Within DFT-PBEsol, CdNi3O4 (Pm-3m, No. 221) (+1% uniaxial strain along [111], other dimensions held) (remark: doubtful) is found to have a total magnetic moment per atom of 0.2 Bohr magnetons per atom.
Within DFT-r2SCAN, an ultrathin sheet of gallium(II) telluride (on the lattice of GaSe) is found to have a conduction band minimum below the vacuum level of 3.5 eV.
Within PW91, RuNiAl2 (P4/mmm) is found to have a lowest optical phonon frequency at Γ (imaginary shown as negative) of 163.2 1/cm.
Within DFT-PBE, ordered TiSi0.5Ge0.5 (P2/m, No. 10) (+3% biaxial strain in the (001) plane) is found to have an average volume per atom of 16 Å^3/atom.
Within DFT (LDA), Cd5Al3 (Amm2) (-0.5% biaxial strain in the (001) plane) is found to have a computed band gap of 0.0 eV.
Within DFT-PBE, MnFe4Pt2Ni3 (Pm, No. 6) is found to have a formation energy per atom of -0.1 eV per atom.
Within DFT-PBE, K3Cl2I (P-6m2, No. 187) (at 2 GPa) is found to have a m_e* of 0.42 m₀.
Within DFT-r2SCAN, Lu2SbBi (R-3m, No. 166) (remark: doubtful: it includes the strain energy of another functional's geometry) is found to have a formation energy per atom of -1.1 eV per atom.
ordered HgSe0.75Te0.25 (P3m1, No. 156) was studied in DFT-PBEsol, where its average volume per atom equals 30 Å^3/atom.
CoNi2Cu (R3m, No. 160) (-2.4% uniaxial strain along [11-20]) was studied in PET-OMat-S (machine-learned potential), where its average volume per atom equals 11 Å^3/atom.
BaCd2CSe (P3m1) (+1% biaxial strain in the (0001) plane) was studied in DFT (LDA), where its computed band gap equals 0.2 eV.
Within DFT-PBEsol, YScTa2O8 (P2, No. 3) (+1.5% uniaxial strain along [100]) is found to have a m_e* of 2.03 m₀.
Pb2SiSe4 (P21/c) (+0.75% biaxial strain in the (001) plane) was studied in PET-OMAD-S (machine-learned potential), where its strain energy equals 0.268 meV/atom and its mean in-plane stress σ_∥ (positive = tensile) equals 0.213 GPa.
ordered GeTe0.25Se0.75 (R3m, No. 160) was studied in MS2, where its average volume per atom equals 23 Å^3/atom.
ordered Si0.5Ge0.5 (Cm, No. 8) was studied in DFT-PBEsol, where its computed minimum vertical band gap equals 0.786 eV.
A sheet of GaSe (+1.6% biaxial strain in its plane) was studied in DFT-PBE, where its strain energy equals 4.260 meV/atom and its mean in-plane stress (σ_xx + σ_yy)/2 (negative in compression) equals 1.300 N/m.
ordered Cd0.75Zn0.25S (Pm, No. 6) (+1% biaxial strain in the (001) plane, other dimensions held) was studied in HSE06@PBE, where its computed band gap equals 2.2 eV.
HfPtS4 (P2/m, No. 10) (+2.4% biaxial strain in the (100) plane, other dimensions held) was studied in GW (G₀W₀@LDA) (remark: doubtful: the step to a band edge, which was taken from another method's bands, may not hold here), where its computed minimum vertical band gap equals 1.666 eV.
Within PBE+D3, SrAg2Si2 (I4/mmm, No. 139) (+1% biaxial strain in the (001) plane) is found to have a DOS within ~0.2 eV of E_F of 0.293 states/eV per atom, a strain energy of 1.354 meV/atom and a mean in-plane stress σ_∥ (positive = tensile) of 1.084 GPa.
LaH2F (P6/mmm, No. 191) (+1.6% uniaxial strain along [11-20], other dimensions held) was studied in DFT-PBEsol, where its computed minimum vertical band gap equals 2.283 eV.
When RuAs2 (Pnnm) is measured, the volume is 16.61 Å³/atom (diffraction). Within PW91, marcasite-type ruthenium diarsenide is found to have an average volume per atom of 17 Å^3/atom.
TaTiCN (R3m, No. 160) was studied in DFT (LDA), where its formation energy per atom equals -1.3 eV per atom.
strontium magnesium tetrafluoride (P4/mmm, No. 123) was studied in DFT-PBE, where its computed minimum vertical band gap equals 5.829 eV.
Within DFT-r2SCAN, Si4CSn3 (Pm, No. 6) is found to have an average volume per atom of 22 Å^3/atom.
In the lab, Fe2B (I4/mcm) shows a band gap of 0 eV (a metal, no gap). Within DFT-PBEsol, iron hemiboride (I4/mcm, No. 140) is found to have a computed band gap of 0.0 eV.
Within HSE06@PBE, ordered BeI1.25Br0.75 (P1, No. 1) (at 1.5 GPa) is found to have a computed minimum vertical band gap of 4.901 eV.
Within GFN1-xTB (tight binding), B3N2P (P63/mmc, No. 194) (remark: doubtful: it relaxed to a cell whose proportions differ from the given one's by over 8%) is found to have an isotropic shear modulus μ (Hill approximation) of 38.00 GPa, a modulus of elasticity (Hill average) of 102.7 GPa, a C11 of 537.8 GPa, a C12 of 351.8 GPa, a C13 of 12.44 GPa and a C33 of 23.91 GPa.
Within BLYP, TaNbCN (P4/mmm) is found to have an average volume per atom of 12 Å^3/atom.
Within PBE+D3(BJ), WZrS3Se (P3m1, No. 156) is found to have a formation energy per atom of -1.0 eV per atom.
ordered Ge0.25Si0.75 (R3m, No. 160) (-3% biaxial strain in the (0001) plane) was studied in Tersoff (force field), where its average volume per atom equals 20 Å^3/atom.
Within DFT-r2SCAN, Ga2AsBi (P-4m2, No. 115) (remark: doubtful) is found to have a ⟨v_F⟩ of 9.818 10⁵ m/s.
Mg2ZnO3 (P-3m1, No. 164) (+1.2% biaxial strain in the (0001) plane) was studied in DFT-PBE, where its directional harmonic mean hole mass ⟨1/m_h*⟩⁻¹ equals 1.099 m₀, its strain energy equals 3.227 meV/atom and its mean in-plane stress σ_∥ (positive = tensile) equals 4.115 GPa.